First-principles data

* MgZn3S2Te2 (No. 160): GGA-PBEsol directionally averaged hole effective mass (harmonic mean) 0.302 m_e, isotropic shear modulus μ (Hill approximation) 20.30 GPa, E_VRH 54.11 GPa, elastic modulus C11 86.77 GPa, elastic modulus C12 35.72 GPa
* ordered SrI0.5Br1.5 (No. 115): MACE-MPA-0 (machine-learned potential) isotropic shear modulus μ (Hill approximation) 5.28 GPa, E_VRH 14.90 GPa, elastic modulus C11 37.16 GPa, elastic modulus C12 32.87 GPa, elastic modulus C13 12.27 GPa, elastic modulus C33 57.57 GPa
* Pd4Ni (No. 139), uniaxially strained by +2% along [110], zero transverse strain: GGA-PBEsol magnetic moment 0.4 μB/atom
* Co5AlIn2 (No. 139): HSE magnetic moment 1.1 μB/atom
* AlB2-type VB2, strained +3% in shear between [0001] and [1-100]: GGA-PBEsol (remark: without LO-TO splitting) top zone-centre optical mode 946 1/cm
* ZrPt2S2Se4 (C2/m), on the lattice of ZrSn2S2Se4: r2SCAN+rVV10 (remark: without LO-TO splitting) top zone-centre optical mode 328 1/cm
* TiTa2Nb2 (No. 12): HSE (remark: without LO-TO splitting) top zone-centre optical mode 202 1/cm
* ordered Zr0.5Ti0.5Se2 (No. 2): GGA-PBEsol enthalpy of formation -1.2 eV per atom
* Co2TaSi3 (P-4m2): HSE enthalpy of formation -0.3 eV per atom
* VZrCN (No. 129): GGA-PBEsol cell volume per atom 11 A^3/atom
* OsPdAs (No. 216): r2SCAN+SOC cell volume per atom 16 A^3/atom
* CdZnSi2P4 (No. 82): SCAN+rVV10 cell volume per atom 20 A^3/atom
* ordered Ge0.25Si0.75O2 (No. 10): GGA-PBEsol bulk modulus K 277 GPa
* Co2RhNi3Mg6 (No. 71): r²SCAN cell length a 4.265 Å, b 6.033 Å, cell length c 12.80 Å, ρ_calc 5.473 g/cm^3, avg. NN distance rNN 2.596 Å, shortest Mg–neighbor distance in the first coordination shell 2.588 Å
* Sr2Pt2Cd (Immm): r²SCAN enthalpy of formation -0.8 eV per atom
* ZrPtSi (Pnma): r²SCAN cell length a 6.629 Å, b 3.914 Å, cell length c 7.566 Å, ρ_calc 10.64 g/cm^3, avg. NN distance rNN 2.579 Å; vs measured: a = 6.597, b = 3.902, c = 7.54 Å (295 K, diffraction, on the paper's own axes)
* Pt4Mg3In5 (No. 215): r2SCAN+rVV10 computed VBM–CBM gap 0.0 eV
* CuAl2-type FeGe2, under biaxial strain of +2.4% in the (110) plane, other dimensions fixed: SevenNet-0 (machine-learned potential) min. optical phonon freq. at Γ (imag. as negative) -74.07 1/cm
* CoBiS (No. 31), (010) biaxial strain, ε = +1.5%: r²SCAN density of electronic states g(E) within roughly 0.2 eV on either side of the Fermi level 0.246 states/eV per atom, E_strain 4.686 meV atom⁻¹, average of the two in-plane principal stresses (tension taken as positive) 2.740 GPa
* Sr2Au4ZnAgAl4 (No. 12): GGA-PBEsol min. optical phonon freq. at Γ (imag. as negative) 43.97 1/cm
* La2RhAu (No. 38): BEEF-vdW enthalpy of formation -0.8 eV per atom
* AcF2I (No. 164), uniaxially strained by -2.4% along [1-100], zero transverse strain: HSE06+D3(BJ) (remark: without LO-TO splitting) top zone-centre optical mode 360 1/cm
* MgHfN2 (No. 166): HSE computed Eg (direct) 3.497 eV
* SnB2TiS6 (R-3), +1% biaxial strain in the (0001) plane: HSEsol computed VBM–CBM gap 0.8 eV